| compound | space group | system | experimental value | method | remark | result |
|---|---|---|---|---|---|---|
| ScYAsTe | R3m | - | - | r²SCAN | - | intrinsic resistivity at 300 K 47.1 micro-ohm cm |
| GdHBr<sub>2</sub> | P6<sub>3</sub>/mmc | - | - | r²SCAN+D3(BJ) | without LO-TO splitting | top zone-centre optical mode 1109 cm^-1 |
| chalcopyrite InCuTe<sub>2</sub> | - | [110]–[001] shear strain: +1.8% | - | r²SCAN | - | average nearest-neighbor distance ⟨d<sub>NN</sub>⟩ 2.641 Å; smallest first-neighbour distance of indium 2.820 Å; maximum first-shell bond length around indium 2.833 Å |
| AlIn<sub>5</sub>As<sub>6</sub> | R3 | - | - | HSE | - | calculated band gap E<sub>g</sub> 0.77 eV |
| Al<sub>5</sub>N<sub>2</sub>P<sub>3</sub> | R3m | -2.4% axial strain along [11-20] at fixed cross-section | - | PET-OMAD-S (machine-learned potential) | - | wavenumber of the lowest-lying optical phonon at the Brillouin zone centre (negative if imaginary) 63.75 cm^-1 |
| Ga2GeSe | I-42d | at 4 GPa | - | GGA-PBEsol | without LO-TO splitting | top zone-centre optical mode 309 cm^-1 |
| AlCo<sub>2</sub>Ta | P4/mmm | - | - | GGA-PBEsol | - | density of states within about 0.2 eV of the Fermi energy 0.711 states/eV per atom; average Fermi velocity 3.750 10⁵ m/s; Hill shear modulus 98.89 GPa; isotropic Young's modulus in the Voigt–Reuss–Hill (VRH) scheme 257.6 GPa; elastic constant C<sub>11</sub> 334.0 GPa; elastic constant C<sub>12</sub> 153.3 GPa |
| WNbVC<sub>3</sub> | I4mm | - | - | GGA-PBEsol | - | elastic constant C<sub>33</sub> 686.6 GPa; elastic constant C<sub>44</sub> 157.3 GPa; Poisson's ratio (Voigt–Reuss–Hill average) 0.241; polycrystalline longitudinal elastic wave velocity v<sub>l</sub> 7.788 km s⁻¹; isotropic aggregate V<sub>S</sub> 4.548 km s⁻¹; Debye temperature from elastic constants 694.9 K |
| SeS<sub>2</sub> | C2 | uniaxial strain ε = +0.5% along [010] | - | r²SCAN+D3(BJ) | - | strain energy E<sub>s</sub> -0.001 meV atom⁻¹; σ (uniaxial, tension positive) 0.031 GPa |
| D023 InPd<sub>3</sub> | - | (100) plane strained biaxially by -2% | - | PET-MAD-S 1.6 (machine-learned potential) | - | wavenumber of the lowest-lying optical phonon at the Brillouin zone centre (negative if imaginary) 91.59 cm^-1 |
| SnSi<sub>5</sub>N<sub>8</sub> | Pm | - | - | GGA-PBEsol | - | volume 11.3 A^3/atom |
| AgLi<sub>2</sub>AsS<sub>4</sub> | I-42m | +4.5% (100) biaxial strain, out-of-plane dimension fixed | - | HSE | - | calculated band gap E<sub>g</sub> 2.50 eV |
| AuTa<sub>3</sub> | Pm-3n | lattice fixed to that of Hf<sub>3</sub>Au | - | r²SCAN | - | density of states within about 0.2 eV of the Fermi energy 1.374 states/eV per atom |
| TiCoZn | Cmcm | on the lattice of ZrCoZn | - | r²SCAN | without LO-TO splitting | top zone-centre optical mode 245 cm^-1 |
| CsI<sub>2</sub> | C2/m | +2% (100) biaxial strain, out-of-plane dimension fixed | - | HSE | - | calculated smallest direct gap 2.393 eV |
| KN<sub>3</sub> | R-3m | [1-100]–[11-20] shear strain: +2.25% | unstrained KN3 (I4/mcm): highest zone-centre phonon = 2002 cm⁻¹ (infrared) | r²SCAN | without LO-TO splitting | top zone-centre optical mode 2146 cm^-1 |